Computed values

When β-GaN (+1.5% uniaxial strain along [001]) is calculated with LDA, the orientationally averaged electronic relative permittivity ε_r,∞ is 6.184 and the n_avg (long-wavelength limit, mean over directions) is 2.487. Experimentally, unstrained GaN (zinc blende, F-43m) has an electronic permittivity of 5.35 (single crystal, 300 K). Experimentally, unstrained GaN (zincblende, F-43m) has a refractive index of 2.5 (at 413 nm).
When B2 KI is calculated with PBEsol, the orientationally averaged electronic relative permittivity ε_r,∞ is 3.393. Measurements on KI (Fm-3m) find an electronic permittivity of 2.64 (squared refractive index extrapolated from visible to infinite wavelength).
When CuAg2TeS3Br in Cm is calculated with PBE (remark: doubtful), the orientationally averaged electronic relative permittivity ε_r,∞ is 8.586.
When glaserite-type K3NaSe2O8 in P-3m1 (+3% uniaxial strain along [1-100], other dimensions held) is calculated with PBEsol, the orientationally averaged electronic relative permittivity ε_r,∞ is 2.520 and the n_avg (long-wavelength limit, mean over directions) is 1.587.
We ran PBE on ZrHfS4 in P-4m2 (remark: doubtful) and found that its orientationally averaged electronic relative permittivity ε_r,∞ is 12.84.
When In5AlP6 in P-4m2 (at 3 GPa) is calculated with PBEsol (remark: doubtful), the orientationally averaged electronic relative permittivity ε_r,∞ is 10.47 and the n_avg (long-wavelength limit, mean over directions) is 3.236.
We ran PBEsol on ZnTe (+1.5% biaxial strain in the (110) plane, other dimensions held) (remark: doubtful) and found that its orientationally averaged electronic relative permittivity ε_r,∞ is 9.189. Measurements on unstrained ZnTe (cubic, F-43m) find an electronic permittivity of 7.3 (300 K).
When B4NP3 in R3m is calculated with PBE (remark: doubtful), the orientationally averaged electronic relative permittivity ε_r,∞ is 8.507.
We ran LDA on Zn4SSe2Te in Amm2 (remark: doubtful) and found that its orientationally averaged electronic relative permittivity ε_r,∞ is 7.975 and its n_avg (long-wavelength limit, mean over directions) is 2.824.
When InGaN2 in R-3m is calculated with PBEsol (remark: doubtful), the orientationally averaged electronic relative permittivity ε_r,∞ is 9.614 and the n_avg (long-wavelength limit, mean over directions) is 3.101.
We ran PBEsol on Ag2SiO3 in Cmcm (remark: doubtful) and found that its orientationally averaged electronic relative permittivity ε_r,∞ is 4.588 and its n_avg (long-wavelength limit, mean over directions) is 2.142.
We ran PBE+D3(BJ) on GaB3N2P2 in Pmm2 (remark: doubtful) and found that its orientationally averaged electronic relative permittivity ε_r,∞ is 8.940 and its n_avg (long-wavelength limit, mean over directions) is 2.990.
When zinc-blende GeC in F-43m (+2% biaxial strain in the (001) plane, other dimensions held) is calculated with PBEsol, the orientationally averaged electronic relative permittivity ε_r,∞ is 8.261, the n_avg (long-wavelength limit, mean over directions) is 2.874 and the signed birefringence (n_ε − n_ω) is -0.031.
We ran PBE on orthorhombic NaTaO3 in Pnma (+2% uniaxial strain along [001]) and found that its orientationally averaged electronic relative permittivity ε_r,∞ is 5.295 and its n_avg (long-wavelength limit, mean over directions) is 2.301.
When MgZnO2 in R3m (+1.5% biaxial strain in the (0001) plane) is calculated with LDA, the orientationally averaged electronic relative permittivity ε_r,∞ is 3.968.
We ran PBE on ScYN2 in P3m1 and found that its orientationally averaged electronic relative permittivity ε_r,∞ is 7.071, its n_avg (long-wavelength limit, mean over directions) is 2.659 and its frequency of the lowest Γ-point optical mode (negative values denote imaginary frequencies) is 218.8 cm-1.
When In2ClBr in P4/mmm is calculated with PBE (remark: doubtful), the orientationally averaged electronic relative permittivity ε_r,∞ is 6.955 and the n_avg (long-wavelength limit, mean over directions) is 2.637.
When AlGaN2 in P3m1 is calculated with LDA, the orientationally averaged electronic relative permittivity ε_r,∞ is 5.188, the n_avg (long-wavelength limit, mean over directions) is 2.278 and the signed birefringence (n_ε − n_ω) is 0.037. Experimentally, Al0.5Ga0.5N (alloy, P63mc) has an electronic permittivity of 4.4 (film, in the basal plane, infrared ellipsometry).
When corundum-type In2O3 is calculated with PBEsol (remark: doubtful), the orientationally averaged electronic relative permittivity ε_r,∞ is 5.152 and the n_avg (long-wavelength limit, mean over directions) is 2.270. Experiment gives In2O3 (Ia-3) a refractive index of 1.95 (at 1250 nm). Experiment gives In2O3 (bixbyite, Ia-3) an electronic permittivity of 4.6.
When nitratine (NaNO3) in R-3c (at 6 GPa) is calculated with PBE, the orientationally averaged electronic relative permittivity ε_r,∞ is 2.391, the n_avg (long-wavelength limit, mean over directions) is 1.546 and the signed birefringence (n_ε − n_ω) is -0.246. Measurements on NaNO3 (R-3c) at ambient pressure find a size of the birefringence of 0.2485 (single crystal, at 589 nm). Measurements on NaNO3 (nitratine, R-3c) at ambient pressure find a refractive index of 1.5 (at 589 nm, mean refractive index).
We ran PBEsol on InAlN2 in P3m1 (+2.25% uniaxial strain along [1-100]) (remark: doubtful) and found that its orientationally averaged electronic relative permittivity ε_r,∞ is 6.441 and its n_avg (long-wavelength limit, mean over directions) is 2.538.
We ran PBEsol on Na2Cd3Se4 in P-43m (remark: doubtful) and found that its orientationally averaged electronic relative permittivity ε_r,∞ is 6.524.
We ran PBEsol on GaAlAs2 in Pmc2_1 (remark: doubtful) and found that its orientationally averaged electronic relative permittivity ε_r,∞ is 11.15 and its n_avg (long-wavelength limit, mean over directions) is 3.339.
We ran PBE on fluorite-type SiO2 in Fm-3m and found that its orientationally averaged electronic relative permittivity ε_r,∞ is 4.340. In the lab, SiO2 (phase not stated) shows an electronic permittivity of 2.3 (from n squared).
When cubic BaZrO3 in Pm-3m is calculated with PBEsol, the orientationally averaged electronic relative permittivity ε_r,∞ is 4.944, the n_avg (long-wavelength limit, mean over directions) is 2.224 and the signed birefringence (n_ε − n_ω) is 0.000. In the lab, it shows an electronic permittivity of 4.
We ran PBEsol on wurtzite GaP (-2.4% uniaxial strain along [0001], other dimensions held) (remark: doubtful) and found that its orientationally averaged electronic relative permittivity ε_r,∞ is 10.26. As measured, unstrained GaP (F-43m) has an electronic permittivity of 9.11.
When Sc4InAlN6 in C2/m is calculated with PBE (remark: doubtful), the orientationally averaged electronic relative permittivity ε_r,∞ is 9.234 and the n_avg (long-wavelength limit, mean over directions) is 3.039.
When BaCuTeF in P4/nmm is calculated with LDA (remark: doubtful), the orientationally averaged electronic relative permittivity ε_r,∞ is 7.282 and the n_avg (long-wavelength limit, mean over directions) is 2.699.
When Rb2SnBr4Cl2 in I4/mmm is calculated with PBEsol, the orientationally averaged electronic relative permittivity ε_r,∞ is 3.373 and the n_avg (long-wavelength limit, mean over directions) is 1.837.
We ran PBE on TlCl in Fm-3m (+1.5% shear strain between [110] and [001]) and found that its orientationally averaged electronic relative permittivity ε_r,∞ is 4.082. Experimentally, unstrained TlCl (Pm-3m) has an electronic permittivity of 4.76 (293 K).
We ran PBE+D3(BJ) on Se2S in C2 (-3% biaxial strain in the (001) plane, other dimensions held) (remark: doubtful) and found that its orientationally averaged electronic relative permittivity ε_r,∞ is 16.34 and its n_avg (long-wavelength limit, mean over directions) is 4.042.
When Tl3AsS3 in R3m (+4.5% shear strain between [0001] and [11-20]) is calculated with PBEsol (remark: doubtful), the orientationally averaged electronic relative permittivity ε_r,∞ is 11.40 and the n_avg (long-wavelength limit, mean over directions) is 3.377.